{"formula": "FeAs2O4", "sg": "P42/mbc", "xc": "r2SCAN+U+rVV10", "bulk modulus [GPa]": 66}
{"formula": "(H3O)4(N2O5)(NO3)4", "sg": "C2, No. 5", "xc": "r2SCAN+rVV10", "bulk modulus [GPa]": 14}
{"formula": "TlNi2GeO3(AsO4)", "sg": "P31c, No. 159", "xc": "r2SCAN+U+rVV10", "bulk modulus [GPa]": 125}
{"formula": "LaRuGe", "sg": "I4/mmm", "xc": "r2SCAN meta-GGA", "bulk modulus [GPa]": 68}
{"formula": "Ba6Fe7O16Cl", "sg": "I-42d, No. 122", "xc": "r2SCAN+U+rVV10", "bulk modulus [GPa]": 84}
{"formula": "ScAlW3O12", "sg": "P2_13, No. 198", "xc": "r2SCAN meta-GGA", "bulk modulus [GPa]": 47}
{"formula": "La2CuNbO6", "sg": "P21/c", "xc": "r2SCAN meta-GGA", "bulk modulus [GPa]": 97}
{"formula": "CuReO4", "sg": "P-43m", "expt.": "CuReO4 (I41cd): bulk modulus 26 GPa (295 K, synchrotron X-ray diffraction in a diamond anvil cell with helium)", "xc": "r2SCAN+U+rVV10", "bulk modulus [GPa]": 89}
{"formula": "ZnTaNbO6", "sg": "Pbcn, No. 60", "xc": "r2SCAN meta-GGA", "bulk modulus [GPa]": 173}
{"formula": "Lu2BeS4", "sg": "Pnma, No. 62", "xc": "r2SCAN meta-GGA", "bulk modulus [GPa]": 78}
{"formula": "Ti2FeCo5", "sg": "P4/mmm, No. 123", "xc": "r2SCAN meta-GGA", "bulk modulus [GPa]": 176}
{"formula": "VO2F", "sg": "P2_1/c, No. 14", "xc": "r2SCAN+U+rVV10", "bulk modulus [GPa]": 25}
{"formula": "Ag4F3", "sg": "P-3m1, No. 164", "xc": "r2SCAN+rVV10", "bulk modulus [GPa]": 93}
{"formula": "NaLiSc2Hf4S12", "sg": "C2/m, No. 12", "xc": "r2SCAN meta-GGA", "bulk modulus [GPa]": 34}
{"formula": "La9ThAl2N5", "sg": "P4/mmm", "xc": "DFT (PBEsol)", "bulk modulus [GPa]": 83}
{"formula": "AcN2", "sg": "C2/c, No. 15", "xc": "r2SCAN meta-GGA", "bulk modulus [GPa]": 102}
{"formula": "Be3SiPS2Cl3", "sg": "C222", "xc": "r2SCAN+rVV10", "bulk modulus [GPa]": 35}
{"formula": "Y6Pd16Si7", "sg": "Fm-3m", "xc": "r2SCAN meta-GGA", "bulk modulus [GPa]": 147}
{"formula": "Na3Sr2TaO6", "sg": "C2/m, No. 12", "xc": "r2SCAN meta-GGA", "bulk modulus [GPa]": 71}
{"formula": "AlVO4", "sg": "R-3, No. 148", "xc": "r2SCAN meta-GGA", "bulk modulus [GPa]": 49}
{"formula": "WGaB", "sg": "Cmcm, No. 63", "xc": "r2SCAN meta-GGA", "bulk modulus [GPa]": 246}
{"formula": "HgZn5O6", "sg": "P31m", "xc": "r2SCAN+rVV10", "bulk modulus [GPa]": 143}
{"formula": "Re2AlGe", "sg": "P4mm", "xc": "r2SCAN meta-GGA", "bulk modulus [GPa]": 247}
{"formula": "LuF3", "sg": "P-3c1, No. 165", "xc": "r2SCAN meta-GGA", "bulk modulus [GPa]": 149}
{"formula": "NaSr5GeSe5", "sg": "Cm, No. 8", "xc": "r2SCAN meta-GGA", "bulk modulus [GPa]": 35}
{"formula": "La5Au2Bi3Sb2", "sg": "P-3m1, No. 164", "xc": "r2SCAN+rVV10", "bulk modulus [GPa]": 66}
{"formula": "Ca3C18F2", "sg": "P-62m, No. 189", "xc": "r2SCAN+rVV10", "bulk modulus [GPa]": 141}
{"formula": "Al2TiSe4", "sg": "P-3m1, No. 164", "xc": "r2SCAN+rVV10", "bulk modulus [GPa]": 37}
{"formula": "Cs2InGaF6", "sg": "P1", "xc": "r2SCAN meta-GGA", "bulk modulus [GPa]": 21}
{"formula": "SrIn2P2", "sg": "P6_3/mmc, No. 194", "xc": "r2SCAN+rVV10", "bulk modulus [GPa]": 59}
{"formula": "TaBe2C2", "sg": "P-3m1", "xc": "r2SCAN meta-GGA", "bulk modulus [GPa]": 263}
{"formula": "Mn10Zn2C5", "sg": "C2/m, No. 12", "xc": "r2SCAN meta-GGA", "bulk modulus [GPa]": 135}